- trigonal AgCdNaSSe (P3m1), 3:3 superlattice: AM05 calculated band gap 0.00 eV
- tetragonal CdTi (P4/nmm): MACE-MPA-0 (machine-learned potential) volume 19.2 Å³/atom; vs lab value: volume = 18.88 Å³/atom (diffraction)
- monoclinic Co3Fe3Ni2 (P2/m), 1:1 superlattice: LDA density of states within about 0.4 eV of the Fermi level 1.425 states/eV per atom, spin polarisation near the Fermi level -12.47 %, largest spin moment on one atom 2.262 μB
- trigonal Ag3HgMg2 (P-3m1): r2SCAN volume 18.3 Å³/atom
- monoclinic AuCuNiSr (Pc), 2:2 superlattice: r2SCAN volume 20.9 Å³/atom
- tetragonal PPd2SiY (I4mm): SevenNet-l3i5 (machine-learned potential) volume 17.0 Å³/atom
- GeP, sheet, two layers, parallel, P over P: LDA ionization energy 5.66 eV
- VCr2 (I4/mmm): r2SCAN lattice constant a 2.862 Å, lattice constant c 8.649 Å, density 7.264 g/cm³, mean distance to the nearest neighbour 2.462 Å, mean distance from Cr to its 8 nearest neighbours 2.474 Å
- MgAgAs-type PdSbYb: PBEsol bulk modulus 86 GPa
- orthorhombic C3CrHfTa (Imm2): optPBE-vdW (remark: doubtful: it includes the strain energy of another functional's geometry) formation energy -0.49 eV/atom
- monoclinic Co2CuO4Pt (P2/m), 1:1 superlattice: SevenNet-l3i5 (machine-learned potential) volume 10.8 Å³/atom
- tetragonal AlAuZn (P4/nmm), 1:1 superlattice: rSCAN formation energy -0.30 eV/atom
- CoNiPdInSb (Pmc21), 2 + 2 superlattice: r2SCAN (remark: doubtful: it includes the strain energy of another functional's geometry) formation energy -0.12 eV/atom
- orthorhombic Ge3MoSiW (Amm2), 1:1 superlattice: LDA (remark: doubtful: it includes the strain energy of another functional's geometry) formation energy -0.21 eV/atom
- monoclinic MoPd2Pt2 (C2/m): r2SCAN formation energy -0.21 eV/atom
- monoclinic GeSi (P21), 2:2 superlattice: vdW-DF3-opt1 volume 19.4 Å³/atom
- tetragonal diplatinum silicide: r2SCAN lattice constant a 3.946 Å, lattice constant c 5.964 Å, density 14.96 g/cm³, mean distance to the nearest neighbour 2.473 Å, mean distance from Pt to its 10 nearest neighbours 2.702 Å; vs lab value: a = 3.948, c = 5.963 Å (diffraction), density = 15.196 g/cm³ (α, ZrH2 type, at 34 at.% Si, X-ray density)
- orthorhombic GdPd2Ru2Y (Pmma), 2:2 superlattice: PET-OMat-S (machine-learned potential) shear modulus (Hill average) 51.85 GPa, Young's modulus (Hill average) 137.9 GPa, Poisson's ratio (Hill average) 0.330, longitudinal speed of sound in a polycrystal 4.549 km/s, transverse speed of sound in a polycrystal 2.290 km/s, elastic Debye temperature 289.0 K
- tetragonal FeGa2Ir4Zn (P4/mmm): PBEsol elastic constant C11 400.1 GPa, elastic constant C12 154.9 GPa, elastic constant C13 201.8 GPa, elastic constant C33 354.4 GPa, elastic constant C44 125.6 GPa, Poisson's ratio (Hill average) 0.323
- tetragonal Ba2O6TiZr (P4mm), 2:2 superlattice: rigid-ion Morse (force field) volume 13.9 Å³/atom
- hexagonal LuNi4Sb2Y (P-6m2), 1:1 superlattice: PBEsol+DMFT largest lasting moment of a d shell in the paramagnet 0.084 μB, largest instantaneous moment of a d shell 0.970 μB, mass enhancement of the quasiparticles 1.292
- tetragonal CoMoTi2 (P4/mmm): LDA net magnetic moment 0.00 μB/atom
- TiIrRhZn (F-43m): LDA (remark: doubtful: it includes the strain energy of another functional's geometry) formation energy -0.77 eV/atom
- Y2Co3Ru3Ni4 (P6/mmm), 1 + 1 superlattice: PBEsol volume 14.1 Å³/atom
- orthorhombic Al3CuPt2Rh2 (Pmmm), 1:1 superlattice: mTASK density of states within about 0.4 eV of the Fermi level 0.243 states/eV per atom
- rhombohedral AlAuCuSc4Zn (R-3m), 2:2 superlattice: r2SCAN density of states within about 0.4 eV of the Fermi level 0.719 states/eV per atom
- Sc2AsBi (R-3m): r2SCAN volume 23.7 Å³/atom
- tetragonal LaNRh2Si2 (I4/mmm): PBEsol density of states within about 0.4 eV of the Fermi level 0.407 states/eV per atom
- silicon phosphide, freestanding sheet, two monolayers in the same orientation, phosphorus above phosphorus: r2SCAN ionization energy 5.92 eV
- trigonal Au3InPd (P3m1): LDA density of states within about 0.4 eV of the Fermi level 0.356 states/eV per atom
- ZrSnSi2O8 (I-4), 1 + 1 superlattice: r2SCAN median energy of the optical transitions 10.30 eV
- trigonal Ag3InMg2 (P-3m1): PBEsol formation energy -0.21 eV/atom